{"compound": "RbFeGaAs2", "space_group": "I-4m2, No. 119", "method": "r2SCAN", "volume [Å³/atom]": 24.1}
{"compound": "LiMnSb", "space_group": "P4_222, No. 93", "method": "r2SCAN+rVV10", "volume [Å³/atom]": 22.0}
{"compound": "Ag4SO4", "space_group": "F-43m, No. 216", "method": "r2SCAN+D4", "volume [Å³/atom]": 17.6}
{"compound": "Zr3Pd4Bi4", "space_group": "P-43m", "method": "PBE", "volume [Å³/atom]": 24.8}
{"compound": "PaNiSi", "space_group": "P63/mmc", "method": "r2SCAN", "volume [Å³/atom]": 17.7}
{"compound": "RbCdI3·H2O", "space_group": "Cc", "method": "r2SCAN+rVV10", "volume [Å³/atom]": 29.4}
{"compound": "EuCuO2", "space_group": "R-3m, No. 166", "method": "r2SCAN", "volume [Å³/atom]": 16.4, "measured": "volume 16.23 Å³/atom (diffraction)"}
{"compound": "Ba2AuUO6", "space_group": "I4/m, No. 87", "method": "r2SCAN", "volume [Å³/atom]": 16.3}
{"compound": "Li6Nd3C", "space_group": "I4/mmm, No. 139", "method": "r2SCAN+rVV10", "volume [Å³/atom]": 24.0}
{"compound": "GdAg6Zn", "space_group": "Fm-3m, No. 225", "method": "r2SCAN", "volume [Å³/atom]": 18.6}
{"compound": "RbAl2PS6", "space_group": "I4cm, No. 108", "method": "r2SCAN", "volume [Å³/atom]": 29.4}
{"compound": "LaCrO3", "space_group": "R-3, No. 148", "method": "PBE", "volume [Å³/atom]": 13.4, "measured": "LaCrO3 (Pnma): volume 11.77 Å³/atom (diffraction)"}
{"compound": "ScHO", "space_group": "F-43m, No. 216", "method": "r2SCAN+rVV10", "volume [Å³/atom]": 9.7}
{"compound": "Mn3Cr2O8", "space_group": "P-1", "method": "r2SCAN", "volume [Å³/atom]": 10.7}
{"compound": "BiGeTe3", "space_group": "R-3", "method": "r2SCAN+D4", "volume [Å³/atom]": 34.4}
{"compound": "CsTl2HgCl5", "space_group": "I4/mcm, No. 140", "method": "PBE", "volume [Å³/atom]": 33.7}
{"compound": "SrRh3B", "space_group": "Pm-3m, No. 221", "method": "PBE", "volume [Å³/atom]": 15.6}
{"compound": "VPt", "space_group": "Pm-3m, No. 221", "method": "PBE", "volume [Å³/atom]": 15.2, "measured": "VPt (P4/mmm): volume 14.08 Å³/atom (diffraction)"}
{"compound": "SrO", "space_group": "P3m1", "method": "r2SCAN", "volume [Å³/atom]": 19.1, "measured": "SrO (Fm-3m): volume 17.18 Å³/atom (diffraction)"}
{"compound": "hexagonal perovskite CsCuCl3", "space_group": "P6_122, No. 178", "method": "r2SCAN+rVV10", "volume [Å³/atom]": 26.5, "measured": "volume 26.94 Å³/atom (diffraction)"}
{"compound": "NaRuP3", "space_group": "P2_13, No. 198", "method": "r2SCAN+rVV10", "volume [Å³/atom]": 18.0}
{"compound": "P", "space_group": "Im-3m", "method": "r2SCAN+rVV10", "volume [Å³/atom]": 14.2, "measured": "P (Cmce): volume 19.03 Å³/atom (293 K, diffraction)"}
{"compound": "Mn4PdCu", "space_group": "P4/mmm", "method": "r2SCAN", "volume [Å³/atom]": 14.1}
{"compound": "LuAgCdTe3", "space_group": "R3m, No. 160", "method": "r2SCAN+rVV10", "volume [Å³/atom]": 31.8}
{"compound": "Cs2NiF5", "space_group": "P4/mmm, No. 123", "method": "r2SCAN+U", "volume [Å³/atom]": 20.9}
{"compound": "YCo4Ni8", "space_group": "I4/mmm, No. 139", "method": "r2SCAN", "volume [Å³/atom]": 11.9}
{"compound": "AgCuF8", "space_group": "C2/m, No. 12", "method": "PBE", "volume [Å³/atom]": 15.6}
{"compound": "orthorhombic CoTe2", "space_group": "Pnnm", "method": "r2SCAN", "volume [Å³/atom]": 22.4, "measured": "volume 21.60 Å³/atom (diffraction)"}
{"compound": "Rb3PbSc2O4", "space_group": "P1, No. 1", "method": "r2SCAN+rVV10", "volume [Å³/atom]": 25.7}
{"compound": "CaPtO3", "space_group": "Cmcm", "method": "r2SCAN", "volume [Å³/atom]": 11.4, "measured": "volume 11.40 Å³/atom (diffraction)"}
{"compound": "CaLaH5", "space_group": "P4/mmm, No. 123", "method": "r2SCANh", "volume [Å³/atom]": 12.3}
{"compound": "V3Mo3Ge2", "space_group": "R32", "method": "r2SCAN", "volume [Å³/atom]": 14.1}